How well do first-principles methods describe Sm2Ir2O7 pyrochlore?

Bulk modulus: measured: 198.4 GPa (cubic pyrochlore, 300 K, high-pressure synchrotron powder XRD); 200.7 GPa (pyrochlore, powder, 300 K, high-pressure synchrotron XRD) | calculated: DFT-r2SCAN 207 GPa